With DFT (r2SCAN), we obtain for VMnNi14 in P4/mmm an average volume per atom of 11 A^3/atom.
With r²SCAN+rVV10, we obtain for TlTaSe$_3$ in Pnma, orthorhombic an average Bader volume of Tl of 27.3 Å^3, an average Bader volume of Ta of 13.6 Å^3 and an average Bader volume of Se of 29.2 Å^3.
With DFT (r2SCAN), we obtain for Sc$_2$PtCu in P4/mmm, tetragonal a σ$_{abs}$/V for a small spherical nanoparticle in water at λ = 400–700 nm of 29 μm²/μm³ and a σ$_{abs}$/V for a small spherical nanoparticle in water at λ = 700–1350 nm of 7.2 μm²/μm³.
With DFT (r2SCAN), we obtain for C14 Laves phase ZrRu$_2$ a plasma frequency ω$_p$ of 2.78 eV, a Fermi velocity v$_F$ (rms) of 2.27 ×10⁵ m/s, a figure of merit ρ$_{0λ}$ of 15.7 ×10⁻¹⁶ Ω m², a ħω_p,min of 2.54 eV, a maximum plasma frequency of 3.19 eV and a ρλ product along the best axis of 12.9 ×10⁻¹⁶ Ω m².
With r²SCAN+rVV10, we obtain for BaAgCmSe$_3$ in Cmcm, orthorhombic a heat of formation of -1.8 eV per atom.
Calculations on BaAu$_2$GaSn in P4/nmm, tetragonal with DFT (r2SCAN) yield a calculated SOC-corrected band gap of 0.00 eV.
With DFT (r2SCAN), we obtain for LaPd$_3$Al$_2$ in P6/mmm, hexagonal a density of states at the Fermi level of 0.50 per eV per atom.
With DFT (r2SCAN), we obtain for Rb2GeO3 in P21/c an average volume per atom of 20 A^3/atom. Experiment gives Rb2GeO3 (P21/c) a volume of 19.72 Å³/atom (diffraction).
With DFT (r2SCAN), we obtain for Y$_4$PS$_3$ in Pm$\bar{3}$m, cubic a λ at the reflectance dip of 480 nm and a reflectance at the dip minimum of 8 %.
Calculations on Mn6(PO4)4·H2O in Cc with r²SCAN+U yield an n-type DOS effective mass of 0.49 m_e, an effective density of states at the conduction band edge at room temperature of 8.7e+18 per cm³, a separation between the lowest conduction band and the next one of the same spin of 1.08 eV, an effective mass of a hole (m*$_h$) of 11 m_e, a hole DOS effective mass of 11 m_e and a VB effective density of states at room temperature of 9.4e+20 per cm³.
Calculations on YPd5Au2 in Pbam with DFT (r2SCAN) yield an interband contribution to ε$_2$ at 3 eV of 14 and an interband contribution to ε$_2$ at 5 eV of 6.9.
With r²SCAN with spin–orbit coupling, we obtain for RbAcNb$_2$O$_7$ in P4/mmm, tetragonal a spin splitting ΔE$_{VB}$ of 0.00 meV, a valence-band linear Rashba/Dresselhaus spin-splitting coefficient of 0.00 eV Å, a spin splitting of the conduction band of 0.00 meV and a conduction-band spin-splitting constant α of 0.00 eV Å.
With r²SCAN+U, we obtain for monoclinic FeAsO$_4$ a compression modulus of 82 GPa.
With hybrid DFT (HSE06), we obtain for Bi$_2$ScAlO$_6$ in P2$_1$/c, monoclinic a calculated band-gap energy of 3.7 eV.
Calculations on TiTaIn$_2$ in P4/mmm, tetragonal with DFT (r2SCAN) yield a V$_{zz}$(Ti) of 3.41 ×10²¹ V/m², a η of the EFG at Ti of 0.00, a magnitude of e²qQ/h at the Ti site of 20.4 MHz, a position of the highest-frequency peak in the titanium NQR spectrum of 4.37 MHz, a V$_{zz}$(Ta) of 20.2 ×10²¹ V/m² and a η of the EFG at Ta of 0.00.
Calculations on La$_2$ScPd$_9$ in P4/mmm, tetragonal with DFT (r2SCAN) yield a heat of formation of -0.8 eV per atom.